Computed values

When Li2ZnSnSe4 [I-4] (+1% biaxial strain in the (001) plane) is calculated with HSE06, the calculated band-gap energy is 2.41 eV. Experiment gives unstrained Li2ZnSnSe4 (Pc) a band gap of 2.0 eV (powder, diffuse reflectance).
We ran PBEsol on CaLa3As3S [P-6m2] and found that its calculated band-gap energy is 0.54 eV.
We ran HSEsol on brookite TiO2 [Pbca] and found that its calculated band-gap energy is 3.75 eV. As measured, it has a band gap of 3.2 eV (brookite, direct).
When cubic BAs [F-43m] (-1.6% biaxial strain in the (001) plane) is calculated with HSE06@PBE, the calculated band-gap energy is 1.65 eV. When unstrained BAs (cubic (zinc blende), F-43m) is measured, the band gap is 1.82 eV (single crystal, 300 K, UV-visible absorption).
We ran HSE06@PBE on ordered Sn0.75Si0.25Se2 [P-3m1] ((0001) plane strained biaxially by -2.25%, remaining dimensions unchanged) (remark: doubtful: the step to a band edge, which was taken from another method's bands, may not hold here) and found that its calculated band-gap energy is 0.77 eV.
We ran GW (G₀W₀@PBE) on Al3P2As [P3m1] (ε_[0001] = -1.5%, uniaxial) and found that its calculated band-gap energy is 2.00 eV.
We ran PBE on ordered Mg0.2Hg0.4Zn0.4S [Imm2] and found that its calculated band-gap energy is 0.98 eV.
We ran GW (G₀W₀@PBEsol) on vacancy-ordered double perovskite Cs2TiCl6 (at a pressure of 6 GPa) and found that its calculated band-gap energy is 4.37 eV. In the lab, Cs2TiCl6 (Fm-3m) shows an optical gap of 2.54 eV (film, optical absorption onset).
We ran HSE06@PBE on wurtzite SiGe [P63mc] and found that its calculated band-gap energy is 0.97 eV. Measurements on Si0.5Ge0.5 (alloy, amorphous) find an optical gap of 1.45 eV (film, hydrogenated a-Si,Ge:H, about 50 at.% Ge, glow discharge, Tauc plot).
When CsCl-type RuSi [Pm-3m] (-1% uniaxial strain along [110]) is calculated with PBEsol, the calculated band-gap energy is 0.00 eV. Experiment gives unstrained RuSi (P213) a band gap of 0.26 eV (electrical transport).
When PbZrO3 [P4mm] is calculated with rev-vdW-DF2, the calculated band-gap energy is 2.22 eV.
When cubic Y2O3 (-0.5% (001) biaxial strain) is calculated with PBE (remark: doubtful: the k-points may have missed a band edge, or a crossing of bands), the calculated band-gap energy is 4.16 eV. Measurements on unstrained Y2O3 (Ia-3) find a band gap of 5.6 eV (approximate value).
When GaAl2N3 [P3m1] is calculated with PBE+D3, the calculated band-gap energy is 2.90 eV. In experiments on GaAl2N3 (alloy, P63mc), the band gap is 4.87 eV (film, optical transmittance and reflectance).
We ran HSE06@PBE on rhombohedral LaAlO3 and found that its calculated band-gap energy is 5.72 eV. In experiments on it, the band gap is 5.5 eV (rhombohedral perovskite, single crystal, 300 K, VUV optical absorption).
When InGaO3 [R-3] is calculated with GLLB-SC, the calculated band-gap energy is 3.70 eV. In experiments on InGaO3 (β-Ga2O3 type, C2/m), the band gap is 3.3 eV (approximate).
We ran r2SCAN on Hf2ZrRuN4 [Pmmm] (+1.6% biaxial strain in the (001) plane, other dimensions held) and found that its calculated band-gap energy is 0.00 eV.